| Formula | Space group | Case | Theory | Remark | Result | measured |
|---|---|---|---|---|---|---|
| SnSb₂Te₄ | - | neutral vacant Te site (VTe) (6-fold site) in a sheet, calculated in a cell of 28 atoms | HSE06 | doubtful | E_vac − E_CBM 4.31 eV | - |
| zabuyelite (lithium carbonate) | - | (001)-oriented surface, 5.6 Å thick film | PBE0@PBE | - | calculated band-gap energy 7.44 eV | bulk Li2CO3 (C2/c): optical gap = 7.5 eV (roughly, between 7.1 and 7.6 eV by the onset's assumed shape, at 295 K, by reflection electron energy loss spectroscopy) |
| wolframite InTaO4 | P2/c | (010) surface, 11.6 Å film | r²SCAN+rVV10 | - | E_vac − E_CBM 3.62 eV | - |
| TiTaSi₂ (100) | Immm, orthorhombic | 7.1 Å thick film | PBE | doubtful: it includes the strain energy of another functional's geometry | γ_surf 1.89 J/m2 | - |
| TiWAl | Fmm2, orthorhombic | - | PBEsol | - | calculated band-gap energy 0.00 eV | - |
| Ti₂RuAl₃ | I4̄m2, tetragonal | - | revPBE | - | electronic DOS in a window of about ±0.4 eV centered on the Fermi energy 0.539 states/eV per atom | - |
| Zr3GeO8 | I-42m | neutral Zr vacancy (4-fold site), 24-atom cell, from the pure elements | SCAN | doubtful: it includes the strain energy of another functional's geometry | ΔE_f 17.02 eV | - |
| stannite Cu2CdGeSe4 | I-42m | (100) surface, 11.5 Å film | r²SCAN | - | E_vac − E_CBM 4.87 eV | - |
| RuNiAl₂ (110) | P4/mmm, tetragonal | 8.5 Å thick film | LDA | - | E_vac − E_F 5.06 eV | - |
| SrAlSi | P6̄m2, hexagonal | Sb on the Si site (SbSi), 1 in every 8 substituted | PBEsol | - | substitution energy E_sub 0.00 eV | - |
| HfNbO₄ (100) | I4̄m2, tetragonal | 6.0 Å thick film | PET-OMAD-S (machine-learned potential) | - | γ_surf 0.94 J/m2 | - |
| Co2Cu3 | Immm | (001) surface, 12.6 Å film | MACE-MPA-0 (machine-learned potential) | - | γ_surf 2.85 J/m2 | - |
| wurtzite indium nitride | P6₃mc, hexagonal | - | HSEsol | - | calculated widest gap in the density of states around E_F 0.669 eV; calculated electronic gap between occupied and empty levels 0.669 eV | band gap = 0.71 eV (10 K) |
| skippenite (Bi₂Se₂Te) | R3̄m, rhombohedral | - | PBE+D3(BJ) | - | calculated band-gap energy 0.52 eV | Bi2Se2Te (alloy, R-3m): band gap = 0.25 eV (ARPES at 10-80 K) |
| zinc-blende titanium carbide (110) | F4̄3m, cubic | 6.7 Å thick film | LDA | doubtful: it includes the strain energy of another functional's geometry | γ_surf 2.20 J/m2 | TiC (Fm-3m): mean surface energy = 1.19 J/m² (polycrystal) |
| MgCd₂ZnO₄ | Pmmm, orthorhombic | - | r²SCAN | doubtful: the cell and its end members may not have kept one structure | mixing energy relative to Mg₃ZnO₄ and Cd₃ZnO₄ in the Pmmm structure 102.6 meV/atom | - |